Simulation summary

When Al6NiPd5 (Immm) is calculated with r2SCAN, the density is 7.537 g/cm³, the mean distance to the nearest neighbour is 2.579 Å, the lattice constant a is 4.273 Å, the lattice constant b is 6.054 Å, the lattice constant c is 12.82 Å and the mean distance from the Al site to its 12 nearest neighbours is 2.742 Å.

We ran r2SCAN on I6K2Sn (P21/c) and found that its energy relative to the Fm-3m structure is -35.84 meV/atom.

When Pb3Zn2S5 (I4/mmm) is calculated with HISS+SOC, the computed band gap is 0.7 eV.

We ran TASK on Nb2Se10Zr3 (C2/m) and found that its density of states within about 0.4 eV of the Fermi level is 0.304 states/eV per atom.

We ran PET-MAD-S 1.6 (machine-learned potential) on Sn2Zn4SSe5 (Cm) and found that its lowest optical phonon at the zone centre (negative if imaginary) is 42.22 cm⁻¹.

When zinc orthosilicate (I-42d) (-2% strain applied along the [001] axis) is calculated with PBEsol, the volume is 11 Å³/atom. In the lab, unstrained Zn2SiO4 (R-3) shows a volume of 12.52 Å³/atom (diffraction).

When CuNdPb (P63/mmc) is calculated with PBEsol (remark: not the ground state), the net moment is 1.1 μB/atom.

When I6Pb5S2 (C2/m) is calculated with rev-vdW-DF2, the volume is 36 Å³/atom. As measured, I6Pb5S2 (C2/m) has a volume of 35.26 Å³/atom (diffraction).

We ran MACE-MPA-0 (machine-learned potential) on V2W5 (C2/m) and found that its bulk modulus is 322 GPa.

When FePt4Zn3 (I4/mmm) is calculated with SevenNet-l3i5 (machine-learned potential), the elastic constant C44 is 47.62 GPa, the Poisson's ratio (Hill average) is 0.391, the longitudinal speed of sound in a polycrystal is 4.045 km/s, the transverse speed of sound in a polycrystal is 1.711 km/s and the elastic Debye temperature is 236.5 K.

We ran HSE06 on pyrite-type GeN2 (ε_biax = -0.5% in the (001) plane) and found that its computed smallest direct gap is 4.490 eV.

When C14H12N2O4 (P-1) is calculated with HSE06+D3(BJ) (remark: doubtful), the mean electron mass is 2.63 m_e.

We ran r2SCAN on Al3FeIr4 (P4/mmm) and found that its density of states within about 0.2 eV of the Fermi level is 0.446 states/eV per atom, its spin polarisation near the Fermi level is -48.89 %, its shear modulus (Hill average) is 112.7 GPa, its Young's modulus (Hill average) is 294.2 GPa, its elastic constant C11 is 421.0 GPa and its elastic constant C12 is 141.4 GPa.

When BaIn2Ir (Cmcm) (ε_biax = +1% in the (001) plane) is calculated with r2SCAN, the longest distance from In to its first shell of neighbours is 3.106 Å.

When HfS2Se4Ta2 (P3m1) (at p = 2 GPa) is calculated with rev-vdW-DF2, the volume is 22 Å³/atom.

When AsGa6NP4 (P3m1) is calculated with BEEF-vdW, the shear modulus (Hill average) is 40.03 GPa, the Young's modulus (Hill average) is 102.1 GPa, the elastic constant C11 is 125.2 GPa, the elastic constant C12 is 61.60 GPa, the elastic constant C13 is 35.38 GPa and the elastic constant C33 is 166.3 GPa.